DFT results

crystal; space group; case; functional; remark; result; lab value
wurtzite-stannite MgCu₂SiSe₄; -; under uniaxial strain of +1.2% in the [010] direction; r2SCAN+D3(BJ)-ATM; -; "E(ε) − E(0) 0.659 meV/atom; uniaxial stress (tension positive) 0.815 GPa"; -
Bi₂Te₅; C2/m; -; r2SCAN+D3(BJ); without LO-TO splitting; highest-frequency Γ mode without LO–TO splitting 152 cm⁻¹; -
ZnIn₂Se₄ (zinc indium selenide); P-42m; -; vdW-DF3-opt1; -; "hole eff. mass (directional harmonic avg.) 0.245 m_0; G_Hill 20.34 GPa; VRH-averaged elastic modulus E 52.18 GPa; elastic constant C11 55.74 GPa; elastic constant C12 31.73 GPa"; -
TiAg₂In; F-43m; -; PBEsol+DMFT; -; "largest long-lived d-shell local moment in the paramagnetic state 0.466 Bohr magnetons; maximum instantaneous local moment of a d shell 1.787 Bohr magnetons; quasiparticle mass enhancement factor m*/mb 1.376"; -
ZrTaB₄; Immm; -; MS-B86bl; -; formation energy per atom -0.8 eV atom⁻¹; -
Li₂CdSnTe₄; I-4; -; SOGGA11; -; formation energy per atom -0.6 eV atom⁻¹; -
Na2MnSnTe4; P-4; -; GGA-PBEsol; -; "highest Γ-point phonon frequency of the simulation cell 220.0 cm⁻¹; maximum atom-resolved spin moment 4.124 Bohr magnetons"; -
Zn₄AsPN₆; Cm; -; LDA; -; calculated band gap 2.1 eV; -
ilmenite-type SnTiO₃; R-3; -; r²SCAN; doubtful; "directionally averaged lattice thermal conductivity κL at 300 K 9.177 W/mK; average κL at 300 K (isotopically pure) 9.272 W/mK"; -
YAu₂Mg₂; I4/mmm; -; GGA-PBEsol; without LO-TO splitting; highest-frequency Γ mode without LO–TO splitting 334 cm⁻¹; -
LaAuAs; P6₃/mmc; -; GGA-PBEsol; -; V/N 23 Å^3/atom; -
B₂AsP; P3m1; SL with (m, n) = (1, 1); GGA-PBEsol; -; highest Γ-point phonon frequency of the simulation cell 761.3 cm⁻¹; -
AgCNS; Pnnm; (001) biaxial strain, ε = -0.75%; EV93; -; calculated band gap 2.8 eV; AgCNS (C2/c): band gap = 3.4 eV (powder, nanostructure, diffuse reflectance)
ordered Si₀.₅Ge₀.₂₅Sn₀.₂₅; R-3m; -; LDA; -; lowest optical-branch frequency at the BZ center (negative for an imaginary mode) 54.35 cm⁻¹; -
Ti₂WZn; Fm-3m; -; LDA; -; "density of states N(E) averaged over approximately EF ± 0.2 eV 0.962 states/eV per atom; average Fermi velocity 3.100 10⁵ m/s"; -
NbNiCuIn; F-43m; -; HSEsol; -; V/N 14 Å^3/atom; -